First-principles data

| Formula | Symmetry | System | Functional | Remark | Ionization potential [eV] | measured |
|---|---|---|---|---|---|---|
| rutile hafnia | - | (001) surface, 4.8 Å thin film | HSEsol | - | 5.89 | - |
| InGaAlAs3 | P3m1 | (11-20) surface, 6.2 Å film | DFT (PBEsol) | - | 5.13 | - |
| lutetium pyrosilicate | C2/m | (110) surface, 16.0 Å thin film | BLYP | - | 6.24 | - |
| germanium | - | (111) surface, slab thickness 16.6 Å, H-passivated | DFT (PBE) | - | 4.42 | - |
| Pb4SSeTe2 | C2/m | (010) surface, 8.8 Å film | DFT (r2SCAN) | - | 4.86 | - |
| orthorhombic tridymite (SiO2) | C2221 | (110) surface, 4.4 Å film | DFT (PBEsol) | - | 8.37 | SiO2 (amorphous): ionisation energy = 9.4 eV |
| Cd4LaNaP4 | P2/m | (100) surface, 14.0 Å thin film | HSE06@PBE | - | 4.58 | - |
| Sb2AsPO8 | - | 2D sheet | HSE06@PBE | doubtful | 7.39 | - |
| chalcopyrite magnesium silicon nitride | - | (110) surface, 6.5 Å thin film | PW91 | - | 5.26 | - |
| GaInPAs | - | slab cut parallel to the (11-20) plane, about 8 Å thick, orientation given in the ordered crystal's axes, with antimony in place of the outermost arsenic | DFT (PBEsol) | - | 5.03 | - |
| carbon | - | arsenic on a lattice site in a sheet, 1 in every 32 substituted | hybrid DFT (HSE06) | doubtful | 4.81 | - |
| aluminum phosphide | - | slab cut parallel to the (110) plane, thickness ≈ 12 Å, N substituted for the outermost P | DFT (PBE) | - | 4.80 | - |
| 3R-gallium selenide | - | 2D sheet, 4-layer | PBE0@PBE | doubtful | 5.96 | GaSe (P-6m2): ionisation energy = 5.4 eV (ultraviolet photoemission in ultrahigh vacuum) |
| In5P2As3 | R3m | (11-20) surface, 4.3 Å thin film | DFT (r2SCAN) | - | 5.46 | - |
| Sc2Ge2S5 | P-3m1 | sheet, 2 layers | DFT-LDA | - | 6.28 | - |
| Zn4CdS5 | R3m | (11-20) surface, 3.8 Å thin film | DFT-LDA | - | 6.44 | - |
| GaAlSbBi | R3m | (11-20) surface, 4.5 Å thin film | HSE06+D3(BJ) | - | 5.10 | - |
| GaAlN2 | P3m1 | (11-20) surface, 4.7 Å thin film | DFT (PBEsol) | - | 5.51 | - |
| Cd2SeTe | P3m1 | (11-20) surface, 8.9 Å film | HSE06@PBE | - | 6.04 | - |
| PbBr2 | Cmce | sheet, 3 layers | r2SCAN+rVV10 | - | 7.18 | - |
| AgThPO | - | slab cut parallel to the (100) plane, about 8 Å thick, orientation given in the ordered crystal's axes, with hafnium in place of the outermost thorium | r2SCAN+SOC | - | 4.06 | - |
| Pb2SeTe | R-3m | (11-20) surface, 8.9 Å film | DFT (r2SCAN) | - | 4.88 | - |
| scheelite-type PWO | - | (001) surface, 11.9 Å thin film | HSE06@PBE | - | 7.87 | - |
| vanadium tetrafluoride | - | oxygen at the fluorine position (1-fold site) in a sheet, 12.5% O substitution | hybrid DFT (HSE06) | - | 9.97 | - |
| LiI | - | (110) film, about 11 Å thick, with Br for the outermost I | DFT (PBE) | - | 5.29 | - |
| BiSbS3 | Cm | 2D sheet, 1 ML | HSE06@PBE | - | 6.65 | - |
| diamond cubic Si | Fd-3m | (110) surface, 3.8 Å film, hydrogen-capped | hybrid DFT (HSE06) | - | 5.55 | - |
| aluminium sulfide | R-3c | (0001) surface, 10.9 Å thin film | DFT (r2SCAN) | - | 7.34 | - |
| copper indium oxide | R3m | (11-20) surface, 3.5 Å thin film | DFT (PBE) | - | 5.13 | - |
| BiSbSeTe2 | Pm | 2D sheet, 1 ML | PBE+D3(BJ) | doubtful | 4.98 | - |
| SnGeSe2 | - | 2D sheet | rev-vdW-DF2 | - | 4.95 | - |
| ScAlN2 | R3m | (11-20) surface, 8.2 Å film | hybrid DFT (HSE06) | - | 4.79 | - |